Computed values

Compound  Symmetry  Case  experiment  Functional  Result
PdNaCsI2Br4  I-4m2  -  -  r²SCAN  lattice constant a 8.401 Å; lattice constant c 8.885 Å; density 4.427 g/cm³; mean distance to the nearest neighbour 2.836 Å; shortest distance from Na to its first shell of neighbours 3.744 Å; longest distance from Na to its first shell of neighbours 3.744 Å
CdAuAlO4 (cadmium gold aluminum oxide)  R3m  -  -  PBEsol  lattice constant a 3.376 Å; lattice constant c 26.31 Å; density 7.679 g/cm³; mean distance to the nearest neighbour 2.005 Å
In3PAs2  Pmm2  (001) plane strained biaxially by +2%  -  r²SCAN  lattice constant a 4.359 Å; lattice constant b 13.08 Å; lattice constant c 5.897 Å; density 5.188 g/cm³; mean distance to the nearest neighbour 2.614 Å; shortest distance from P to its first shell of neighbours 2.585 Å
VSi5C6  P-4m2  at 10 GPa  -  PBEsol  lattice constant a 3.047 Å; lattice constant c 13.01 Å; density 3.622 g/cm³; mean distance to the nearest neighbour 1.863 Å; shortest distance from V to its first shell of neighbours 1.905 Å; longest distance from V to its first shell of neighbours 1.905 Å
Mn3CuP4O16  Pm  -  -  PBE+U  lattice constant a 5.018 Å; lattice constant b 6.059 Å; lattice constant c 9.979 Å; β of the conventional cell 91.70 °
Pb2SnHfO6 (lead tin hafnium oxide)  P4/mmm  -  -  PBE  lattice constant a 5.837 Å; lattice constant c 4.159 Å; density 9.465 g/cm³; mean distance to the nearest neighbour 2.237 Å; shortest distance from Pb to another atom 2.918 Å
ZrNbN2 (zirconium niobium nitride)  P4/mmm  -  -  PBEsol  lattice constant a 3.156 Å; lattice constant c 4.470 Å; density 7.915 g/cm³; mean distance to the nearest neighbour 2.231 Å; shortest distance from Zr to its first shell of neighbours 2.231 Å; longest distance from Zr to its first shell of neighbours 2.235 Å
Ta3Fe2Ge (tantalum iron germanide)  Fd-3m  -  -  PBE  lattice constant a 11.25 Å
Sr2CuWO6 (strontium copper tungsten oxide)  I4/m  pressurized to 10 GPa  Sr2CuWO6 (I4/m) at ambient pressure: a = 5.429, c = 8.417 Å (powder XRD)  PBE  lattice constant a 5.382 Å; lattice constant c 8.270 Å; density 7.191 g/cm³; mean distance to the nearest neighbour 2.052 Å; mean distance from the Cu site to its 6 nearest neighbours 2.050 Å
Hf3ZrTiN5  Imm2  -  -  r²SCAN  lattice constant a 3.170 Å; lattice constant b 4.486 Å; lattice constant c 15.87 Å; density 10.96 g/cm³; mean distance to the nearest neighbour 2.220 Å; shortest distance from Zr to its first shell of neighbours 2.243 Å
Cd2PbSSe2  P-3m1  -  -  PBE  lattice constant a 4.105 Å; lattice constant c 10.10 Å; density 7.005 g/cm³; mean distance to the nearest neighbour 2.870 Å; shortest distance from S to its first shell of neighbours 2.814 Å; longest distance from S to its first shell of neighbours 2.814 Å
monoclinic Ga2O3  -  (001) plane strained biaxially by +2%  Ga2O3 (beta (monoclinic), C2/m): a = 12.2 Å (300 K, on the paper's own axes); unstrained Ga2O3 (beta, C2/m): density = 5.88 g/cm³  PBE  lattice constant a 12.72 Å; lattice constant b 3.149 Å; lattice constant c 5.829 Å; density 5.497 g/cm³; mean distance to the nearest neighbour 1.899 Å; shortest distance from Ga to its first shell of neighbours 1.863 Å
IrSe2 (iridium selenide)  P-3m1  -  -  PBE+D3(BJ)  lattice constant a 3.678 Å; lattice constant c 4.976 Å; density 9.972 g/cm³; mean distance to the nearest neighbour 2.491 Å; shortest distance from Ir to its first shell of neighbours 2.491 Å; longest distance from Ir to its first shell of neighbours 2.491 Å
CuAu-type In0.5Ga0.5As  -  -  -  PBEsol  lattice constant a 4.146 Å; lattice constant c 5.900 Å; density 5.476 g/cm³; mean distance to the nearest neighbour 2.512 Å
atokite (SnPd3)  -  -  a = 3.978 Å (296 K, powder XRD)  PBE  lattice constant a 4.039 Å; density 11.04 g/cm³; mean distance to the nearest neighbour 2.856 Å
SnCSe4  C2/m  -  -  PBEsol  lattice constant a 10.70 Å; lattice constant b 6.356 Å; lattice constant c 8.531 Å; density 5.179 g/cm³; mean distance to the nearest neighbour 2.154 Å; β of the conventional cell 99.31 °
InGaAl2O6 (indium gallium aluminum oxide)  R3  pressurized to 6 GPa  -  PBE  lattice constant a 5.038 Å; lattice constant c 13.41 Å; density 5.653 g/cm³; mean distance to the nearest neighbour 1.922 Å; shortest distance from Ga to its first shell of neighbours 1.924 Å; longest distance from Ga to its first shell of neighbours 2.101 Å
BN  P-6m2  -  a = 2.504, c = 6.661 Å (α, hexagonal); BN (cubic (c-BN), F-43m): density = 3.49 g/cm³  rev-vdW-DF2  lattice constant a 2.511 Å; lattice constant c 6.478 Å; density 2.331 g/cm³; mean distance to the nearest neighbour 1.449 Å; shortest distance from B to its first shell of neighbours 1.449 Å; longest distance from B to its first shell of neighbours 1.449 Å
ZrSnO4 (zirconium tin oxide)  Cmmm  (010) plane strained biaxially by -1%  -  PBEsol  lattice constant a 6.733 Å; lattice constant b 6.889 Å; lattice constant c 3.180 Å; density 6.168 g/cm³; mean distance to the nearest neighbour 2.061 Å; shortest distance from Sn to its first shell of neighbours 2.047 Å
ordered Si0.5Ge0.25Sn0.25  Pmma  -  -  LDA  lattice constant a 4.001 Å; lattice constant b 4.056 Å; lattice constant c 11.51 Å; density 4.399 g/cm³; mean distance to the nearest neighbour 2.438 Å; shortest distance from Si to its first shell of neighbours 2.384 Å
In3Al2P3As2  Cm  -1.5% biaxial strain in the (001) plane  -  PBEsol  lattice constant a 13.38 Å; lattice constant b 4.026 Å; lattice constant c 10.07 Å; density 4.468 g/cm³; mean distance to the nearest neighbour 2.431 Å; shortest distance from Al to its first shell of neighbours 2.347 Å
CsCl-type CuPd  -  -  a = 2.99 Å (CsCl type)  PBEsol  lattice constant a 2.963 Å; density 10.85 g/cm³; mean distance to the nearest neighbour 2.566 Å
NaLi2Sc3N3Cl3  Cm  +1.2% biaxial strain in the (010) plane  -  PBEsol  lattice constant a 5.826 Å; lattice constant b 9.924 Å; lattice constant c 6.502 Å; density 2.963 g/cm³; mean distance to the nearest neighbour 2.286 Å; shortest distance from Li to its first shell of neighbours 2.218 Å
TaRuCoAl intermetallic  P4mm  -  -  PBEsol  lattice constant a 3.067 Å; lattice constant c 5.796 Å; density 11.21 g/cm³; mean distance to the nearest neighbour 2.587 Å
GaVC2 (gallium vanadium carbide)  Cm  (001) plane strained biaxially by +4.5%  -  PBEsol  lattice constant a 27.12 Å; lattice constant b 3.426 Å; lattice constant c 5.334 Å; density 4.860 g/cm³; mean distance to the nearest neighbour 1.920 Å; shortest distance from Ga to its first shell of neighbours 2.018 Å
HfTa2NbC4  Pmm2  -  -  r²SCAN  lattice constant a 3.189 Å; lattice constant b 4.500 Å; lattice constant c 6.386 Å; density 12.35 g/cm³; mean distance to the nearest neighbour 2.237 Å
Ni2H  R-3m  -  -  PBE  lattice constant a 2.562 Å; lattice constant c 12.56 Å; density 8.260 g/cm³; mean distance to the nearest neighbour 1.831 Å; shortest distance from H to its first shell of neighbours 1.831 Å; longest distance from H to its first shell of neighbours 1.831 Å
Zr2HfCN2  P3m1  uniaxially strained by +1.2% along [0001]  -  PBEsol  lattice constant a 3.228 Å; lattice constant c 8.006 Å; density 9.218 g/cm³; mean distance to the nearest neighbour 2.278 Å; shortest distance from C to its first shell of neighbours 2.264 Å; longest distance from C to its first shell of neighbours 2.307 Å
Sr2FeCoO6 (strontium iron cobalt oxide)  P4/mmm  -  -  PBEsol  lattice constant a 3.775 Å; lattice constant c 7.605 Å; density 5.916 g/cm³; mean distance to the nearest neighbour 2.039 Å
face-centered cubic Ni  -  -  a = 3.52 Å  PBEsol  lattice constant a 3.465 Å
Pt3SeS5  P3m1  -1.5% biaxial strain in the (0001) plane  -  rev-vdW-DF2  lattice constant a 3.562 Å; lattice constant c 15.26 Å; density 8.169 g/cm³; mean distance to the nearest neighbour 2.411 Å; shortest distance from Pt to its first shell of neighbours 2.398 Å; longest distance from Pt to its first shell of neighbours 2.490 Å
Zr2O3S  Pmm2  -  -  PBE  lattice constant a 3.957 Å; lattice constant b 7.246 Å; lattice constant c 7.094 Å; density 4.287 g/cm³; mean distance to the nearest neighbour 2.102 Å; shortest distance from S to its first shell of neighbours 2.577 Å